Simulation summary

formula, symmetry, system, theory, remark, result, observed
vanadium aluminum carbide, -, "slab model of the (11-20) surface, about 7 Å thick (on the ordered crystal's own axes), with In for the outermost Al", DFT (PBEsol), -, work function 3.8 eV, -
Cs5AuAs2, R-3m, "(11-20) surface, 6.1 Å film", r2SCAN meta-GGA, -, calculated band gap 0.2 eV, -
calcium arsenide (CaAs), P-62m, "(10-10) facet, 11.3 Å film", DFT (PBEsol), -, density of states within about 0.2 eV of the Fermi level 0.244 states/eV per atom, -
HfPtNiZn, F-43m, "neutral Pt vacancy, 32-atom cell, from the pure elements", MACE-MPA-0 (machine-learned potential), -, defect formation energy 2.1 eV, -
Ni3Ge, P63/mmc, -, r2SCAN+rVV10, -, density of states within about 0.4 eV of the Fermi level 0.824 states/eV per atom, -
NiCu11Sn4 intermetallic, Pmm2, "neutral tin-on-copper antisite defect (site 2 of 6), 32-atom cell, from the pure elements", HSE06 hybrid DFT, doubtful: it includes the strain energy of another functional's geometry, defect formation energy 1.4 eV, -
Pd5AuCu4 intermetallic, Amm2, -, DFT (PBEsol), -, energy of formation -0.1 eV per atom, -
BaAu2In intermetallic, R-3m, -, r2SCAN meta-GGA, -, lattice constant a 4.791 Å; lattice constant c 16.81 Å, -
Au3Te6Br2Cl, P1, -, rVV10, -, shear modulus (Hill average) 9.53 GPa; Young's modulus (Hill average) 26.18 GPa; highest zone-centre vibration of the computed cell 161.2 cm⁻¹; energy of mixing from AuTe2Cl and AuTe2Br in the Cm structure 1.801 meV/atom; Poisson's ratio (Hill average) 0.374; longitudinal speed of sound in a polycrystal 2.598 km/s, -
NbAu2 intermetallic, P6/mmm, "(11-20) facet, 11.6 Å film", r2SCAN+SOC, -, surface energy 2.0 J/m², -
copper tin chloride (Cu2SnCl6), -, nanosheet, HSE06 hybrid DFT, -, electron affinity 4.8 eV, -
Zr2TiN, Immm, -, PET-OMAD-S (machine-learned potential), -, lowest optical phonon at the zone centre (negative if imaginary) 151.2 cm⁻¹, -
niobium rhodium phosphide (NbRhP), Pnma, "neutral niobium-on-rhodium antisite defect, 24-atom cell", MVS, -, density of states within about 0.4 eV of the Fermi level 0.528 states/eV per atom, -
Cu2InSi, P21/m, "(001) surface, 12.5 Å film", N12, -, density of states within about 0.2 eV of the Fermi level 0.366 states/eV per atom, -
ZnSiO3, R3m, "N substituting for O (site 1 of 3), 4.76% N", PBEsol+SOC, -, calculated gap between filled and empty levels 0.781 eV, -
Hf3Ir2Au3 intermetallic, P-62m, "neutral iridium vacancy, 24-atom cell", vdW-DF2, -, density of states within about 0.4 eV of the Fermi level 0.596 states/eV per atom, -
BiSb5Se2Te7, P3m1, "arsenic replacing selenium (3-fold site), 1 in 6", rVV10, doubtful, substitution energy 0.8 eV, -
Ge3C5, Cm, -, TASK, doubtful, mean electron mass 0.41 electron masses, -
Y3Ni, Pnma, "(110) surface, 8.3 Å film", TASK, -, calculated band gap 0.0 eV, "bulk Y3Ni (Pnma): band gap = 0 eV (metallic, no gap)"
CoPd2 intermetallic, Immm, "(1 1 0) facet, 10.9 Å film", AM05, -, density of states within about 0.2 eV of the Fermi level 1.198 states/eV per atom; spin polarisation near the Fermi level -75.77 %; largest spin moment on one atom 2.100 μB, -
TiCuAl6 intermetallic, Cmmm, -, HSE06 hybrid DFT, -, density of states within about 0.4 eV of the Fermi level 0.248 states/eV per atom, -
titanium nickel silicide (Ti3Ni2Si3), Cmcm, "neutral titanium vacancy (15-fold site), 48-atom cell", r2SCAN meta-GGA, doubtful: the result may have an error that comes from the set-up or the analysis, mean outward shift of the defect site's first shell of neighbours -0.010 Å, -
lead cadmium iodide (Pb2CdI6), P-31m, -, HSE06+D3, -, calculated band gap 3.2 eV, -
TaMo3S3Se5, P3m1, -, r2SCAN+rVV10, -, density of states within about 0.4 eV of the Fermi level 0.222 states/eV per atom, -
strontium osmium hydride (Sr2OsH6), Fm-3m, "(1 1 0) facet, 5.3 Å film", HSE06 hybrid DFT, -, ionization potential 4.3 eV, -
Pt5PdGe2Si, Cm, "neutral platinum vacancy (site 1 of 3), 27-atom cell", DFT (PBEsol), -, density of states within about 0.4 eV of the Fermi level 0.225 states/eV per atom, -
Sc3Zn4Al2, C2/m, "(001) surface, 14.5 Å film", N12, -, work function 3.5 eV, -
yttrium scandium indium nitride (YSc2InN4), P2/m, -, BLYP, doubtful: it includes the strain energy of another functional's geometry, energy of formation -1.2 eV per atom, -
calcium nickel oxide (CaNi4O8), R-3m, -, LDA+U, doubtful, calculated widest gap near the Fermi level 0.392 eV, -
YCoSn intermetallic, Pnma, "(1 0 0) facet, 7.2 Å film", EV93, -, work function 3.9 eV, -
tantalum aluminum boride (TaAlB), Cmcm, "(1 0 0) facet, 9.9 Å film", HISS, doubtful: it includes the strain energy of another functional's geometry, surface energy 3.3 J/m², -
SrAl, -, "(10-10) film, about 12 Å thick, with Zn for the outermost Al", HISS+SOC, -, density of states within about 0.2 eV of the Fermi level 0.664 states/eV per atom, -